Simulation summary

wurtzite magnesium monosulfide (space group P6₃mc), started as wurtzite
functional: vdW-DF3-opt2
energy relative to the P3m1 phase: -5.43 meV atom⁻¹

anti-rutile dititanium nitride, -4.5% uniaxial strain along [001], other dimensions held
functional: PBEsol
density of states within about 0.2 eV of the Fermi energy: 0.460 states/eV per atom
E_strain: 38.65 meV atom⁻¹
uniaxial normal stress (compression negative): -23.96 GPa

rubidium potassium hafnium chloride RbKHfCl₆ (space group I4̄)
functional: LDA
remark: doubtful: it includes the strain energy of another functional's geometry
formation enthalpy: -2.15 eV per atom

C₄H₁₀N₂O₄ (space group Pccn)
functional: HSE06+D3(BJ)
average electron effective mass: 2.84 mₑ

strontium iron zinc oxide Sr₂FeZnO₆ (space group Fm3̄m), at 6 GPa
functional: SCAN
magnetic moment per atom: 0.40 μB/atom

LiHgPS₄ (space group I4̄)
functional: PET-MAD-S 1.6+D3(BJ) (machine-learned potential)
remark: without LO-TO splitting
top zone-centre optical mode: 535 1/cm

AuS₂Cl (space group C222₁), -0.5% uniaxial strain along [100]
functional: HSE06+D3
atomic volume: 25.2 A^3/atom

indium gallium aluminum arsenide In₂Ga₃Al₃As₈ (space group P3m1), -2.4% biaxial strain in the (10-10) plane, other dimensions held
functional: PBEsol
direction-averaged in-plane stress σ_ip (positive for tension): -4.325 GPa

tungsten hafnium oxide WHf₂O₆ (space group C2)
functional: HSE06
calculated band gap E_g: 1.97 eV

MgSc₅Cu₃Ni₃ intermetallic (space group Imm2)
functional: r²SCAN
atomic volume: 16.0 A^3/atom

Ga₂Al₂BSb₅ (space group R3m)
functional: PET-OMAD-S (machine-learned potential)
single-crystal elastic constant C44: 26.06 GPa
Poisson's ratio (Voigt–Reuss–Hill average): 0.275
Vickers hardness (empirical model): 4.388 GPa
speed of sound (longitudinal, polycrystalline): 4.290 km s⁻¹
transverse sound velocity v_t of the polycrystalline aggregate: 2.390 km s⁻¹
elastic-constant Debye temperature T_D: 265.6 K

C₆H₅NO₂ (space group P1̄), at 0.5 GPa
functional: HSE06+D3
remark: doubtful: two programs disagree under rVV10
cell length c: 7.383 Å
ΔV/V: -3.610 %

ScFe₄Ga intermetallic (space group F4̄3m), spins parallel
functional: r²SCAN
magnetic moment per atom: 1.48 μB/atom

Zn₄Pd₆SnPb intermetallic (space group C2/m)
functional: r²SCAN
density: 10.81 g/cc
⟨d_NN⟩: 2.619 Å
length of lattice vector a: 13.51 Å
cell length b: 4.403 Å
cell length c: 7.660 Å
∠(a, c) of the conventional cell: 124.3 deg

Ti₂TaMoRh₂ intermetallic (space group P4mm)
functional: BLYP
atomic volume: 16.7 A^3/atom

AgPd₂Zn intermetallic (space group Fm3̄m), started as Fm-3m
functional: PBEsol
density of states within about 0.2 eV of the Fermi energy: 0.202 states/eV per atom
mean Fermi speed: 8.991 10⁵ m/s
Voigt–Reuss–Hill shear modulus: 28.44 GPa
polycrystalline Young's modulus (Hill): 80.56 GPa
single-crystal elastic constant C11: 167.8 GPa
single-crystal elastic constant C12: 157.1 GPa

Au3Sn (space group Pmmn)
functional: BEEF-vdW
atomic volume: 20.4 A^3/atom

Au₃TeO₃F₃ (space group R3)
functional: SevenNet-0 (machine-learned potential)
remark: doubtful: it relaxed to a cell whose proportions differ from the given one's by over 8%
lowest Γ-point phonon frequency excluding acoustic modes (imaginary reported as negative): -47.04 1/cm

hafnium tin selenide HfSn₂Se₆ (space group C2/m)
functional: HSE12s
calculated smallest direct gap: 1.361 eV

FeCoNi₂ intermetallic (space group I4/mmm)
functional: PBEsol
density of states within about 0.2 eV of the Fermi energy: 0.661 states/eV per atom
mean Fermi speed: 3.445 10⁵ m/s
spin polarization around the Fermi energy: -54.41 %
maximum site-projected spin moment: 2.698 Bohr magnetons

ruthenium(IV) sulfide (space group P3̄m1)
functional: r2SCAN+D3(BJ)
atomic volume: 16.6 A^3/atom
measured: RuS2 (Pa-3): volume = 14.72 Å³/atom (diffraction)

CaCu2O2 (space group I41/amd)
functional: HSE06
calculated band gap E_g: 2.85 eV

WTiSiC₃ (space group P3m1)
functional: WC
calculated band gap E_g: 0.00 eV

V₂Al₅Fe intermetallic (space group P4̄m2)
functional: PBEsol+SOC
remark: not the ground state
density of states within about 0.2 eV of the Fermi energy: 0.747 states/eV per atom
maximum site-projected spin moment: 2.043 Bohr magnetons
largest orbital moment magnitude on any atom: 0.058 Bohr magnetons

SiAl₂C (space group R3̄m)
functional: PBEsol
remark: without LO-TO splitting
top zone-centre optical mode: 618 1/cm

C₆H₁₈Cr₂N₁₂ (space group R3̄), at 2 GPa
functional: PBEsol+SOC
maximum site-projected spin moment: 2.900 Bohr magnetons
largest orbital moment magnitude on any atom: 0.024 Bohr magnetons

PbCd₄SSe₄ (space group R3m)
functional: r²SCAN
calculated band gap E_g: 0.19 eV

ordered Ta₀.₂₅Nb₀.₇₅B (space group Pm3̄m), +0.8% uniaxial strain along [110]
functional: r²SCAN
density: 8.533 g/cc
⟨d_NN⟩: 2.299 Å
d_min(B–first shell): 2.299 Å
d_max from B to its first coordination shell: 2.307 Å
strain averaged over the two transverse directions: -0.201 %

titanium tantalum vanadium nitride Ti₂TaVN₂ (space group P4mm)
functional: r2SCAN+rVV10
calculated band gap E_g: 0.00 eV

Chevrel-phase Mo₃Te₄, -1.6% biaxial strain in the (11-20) plane
functional: r²SCAN
E_strain: 2.327 meV atom⁻¹
direction-averaged in-plane stress σ_ip (positive for tension): -0.954 GPa

Mn2Ga2S5 (space group P-3m1), spins ferromagnetic
functional: M06-SX
calculated band gap E_g: 1.51 eV
measured: Mn2Ga2S5 (P-3m1): band gap = 1.58 eV (powder, diffuse reflectance)

yttrium hafnium antimonide YHfSb (space group P4/nmm)
functional: r2SCAN+rVV10
remark: doubtful: it includes the strain energy of another functional's geometry
formation enthalpy: -0.87 eV per atom